Simulation summary

1. MnP-type IrSi: r2SCANh formation energy -0.82 eV/atom; vs experiment: formation enthalpy -128.8 kJ/mol, or -0.6675 eV/atom (powder, high-temperature direct synthesis calorimetry)